Calculated properties

PBE predicts that VNbO5 [Pm, No. 6] has a harmonic mean of the directional hole effective masses of 2.058 m0.

GLLB-SC predicts that CdHgBe3Se5 [Imm2, No. 44] (uniaxially strained by +2.4% along [100]) has a harmonic mean of the directional hole effective masses of 0.349 m0.

PBE predicts that a two-dimensional (2D) nanosheet of InGaSSe (+2% uniaxial strain along the shortest lattice vector) has a harmonic mean of the directional hole effective masses of 0.305 m0, an E_strain of 1.951 meV/atom and a 2D uniaxial stress σ (positive in tension) of 1.062 N/m.

PBE gives ordered Ge0.5Si0.5O2 [P21, No. 4] (uniaxially strained by +3% along [100]) (remark: doubtful) a harmonic mean of the directional hole effective masses of 2.857 m0.

PBE predicts that cubic BaZrO3 [Pm-3m] (+1.5% biaxial strain in the (001) plane) (remark: doubtful) has a harmonic mean of the directional hole effective masses of 1.259 m0.

PBE predicts that ScCu2GaO4 [P-3m1, No. 164] (remark: doubtful) has a harmonic mean of the directional hole effective masses of 1.337 m0.

WC gives ordered Sn0.25Ge0.75O2 [Cmmm, No. 65] (uniaxially strained by -4.5% along [001]) a harmonic mean of the directional hole effective masses of 1.421 m0.

r2SCAN predicts that InScAl2S6 [Cm, No. 8] has a harmonic mean of the directional hole effective masses of 2.124 m0.

PBE gives MgCd2ZnO4 [Amm2, No. 38] a harmonic mean of the directional hole effective masses of 0.307 m0.

PBE+rVV10L gives 4H-carborundum a harmonic mean of the directional hole effective masses of 0.620 m0. Experiment gives it a hole mass of 1 m_e (4H, 300 K).

r2SCAN predicts that cadmium metastannate [C2/m, No. 12] (uniaxially strained by +2.4% along [010]) (remark: doubtful) has a harmonic mean of the directional hole effective masses of 2.366 m0.

LDA predicts that GaAl6N7 [R3m] (+1.5% biaxial strain in the (0001) plane) has a harmonic mean of the directional hole effective masses of 0.822 m0.

PBE predicts that B1 silver monochloride (+2.4% biaxial strain in (111), no Poisson relaxation) (remark: doubtful) has a harmonic mean of the directional hole effective masses of 0.773 m0.

r²SCAN+rVV10 predicts that In3GaSe2S2 [P3m1] has a harmonic mean of the directional hole effective masses of 0.266 m0.

r2SCAN gives TlCu7O4 [C2/m, No. 12] a harmonic mean of the directional hole effective masses of 0.481 m0.

PBEsol+D3 gives Zn4S3O [Cm, No. 8] ((010) biaxial strain, ε = +1.2%) a harmonic mean of the directional hole effective masses of 0.394 m0, an E_strain of 2.315 meV/atom and a direction-averaged in-plane stress σip (positive for tension) of 1.811 GPa.

PBE predicts that laurite (ruthenium(IV) sulfide) (uniaxially strained by -1.5% along [111]) has a harmonic mean of the directional hole effective masses of 0.981 m0, an E_strain of 2.684 meV/atom and a uniaxial stress (tension positive) of -3.695 GPa.

PW91 predicts that Li2TaNbO6 [R-3] (+2% uniaxial strain along [1-100]) (remark: doubtful) has a harmonic mean of the directional hole effective masses of 1.859 m0.

GLLB-SC gives PbGa2O4 [Cc, No. 9] ((001) biaxial strain, ε = +1.5%) (remark: doubtful) a harmonic mean of the directional hole effective masses of 2.719 m0.

PBE gives ZnLaScO4 [I4mm, No. 107] a harmonic mean of the directional hole effective masses of 0.697 m0.

PBEsol predicts that In2GaAlN4 [Pm, No. 6] (uniaxially strained by +2% along [010], zero transverse strain) has a harmonic mean of the directional hole effective masses of 0.273 m0, an E_strain of 3.895 meV/atom and a uniaxial stress (tension positive) of 4.898 GPa.

vdW-DF-C09 gives WMoO6 [Pmc21] (+1.5% biaxial strain in the (001) plane) a harmonic mean of the directional hole effective masses of 1.770 m0.

PBEsol predicts that Ge3Si3N8 [P-6] (+3% biaxial strain in the (0001) plane) (remark: doubtful) has a harmonic mean of the directional hole effective masses of 1.925 m0 and an E_strain of 28.63 meV/atom.

PBE predicts that Cu2PbTiSe4 [I-4, No. 82] has a harmonic mean of the directional hole effective masses of 0.569 m0.

LDA predicts that ordered Si0.5Sn0.5 [P3m1, No. 156] (-1.5% biaxial strain in (0001), no Poisson relaxation) has a harmonic mean of the directional hole effective masses of 0.160 m0, an E_strain of 6.418 meV/atom and a direction-averaged in-plane stress σip (positive for tension) of -2.748 GPa.

PBE predicts that ordered Ta1.5Nb0.5O5 [Pm, No. 6] (sheared by +3% between the [100] and [001] axes) (remark: doubtful: the differences between the cells may be largely numerical noise or rounding) has a harmonic mean of the directional hole effective masses of 2.168 m0.

PBEsol predicts that hafnium(IV) oxide [P42/nmc, No. 137] (-1.5% biaxial strain in (001), no Poisson relaxation) has a harmonic mean of the directional hole effective masses of 1.125 m0, an E_strain of 10.67 meV/atom and a direction-averaged in-plane stress σip (positive for tension) of -10.38 GPa.

PBE predicts that sodium lanthanum titanate [Amm2, No. 38] ((010) biaxial strain, ε = -1.2%) (remark: doubtful) has a harmonic mean of the directional hole effective masses of 1.220 m0.

PBE predicts that Hg2ZnTe3 [C2, No. 5] (+2% biaxial strain in (001), no Poisson relaxation) (remark: doubtful) has a harmonic mean of the directional hole effective masses of 0.552 m0.

r2SCAN predicts that cubic caesium lead bromide has a harmonic mean of the directional hole effective masses of 0.175 m0. In experiments on CsPbBr3 (Pnma), the hole mass is 0.26 m_e (angle-resolved photoelectron spectroscopy).

PBEsol gives LaYAl2O6 [I-42m, No. 121] (uniaxially strained by +1.6% along [100]) a harmonic mean of the directional hole effective masses of 1.054 m0, an E_strain of 2.446 meV/atom and a uniaxial stress (tension positive) of 4.643 GPa.

PBE+D3 gives xanthoconite silver orthothioarsenite (uniaxially strained by -3% along [001]) a harmonic mean of the directional hole effective masses of 1.417 m0.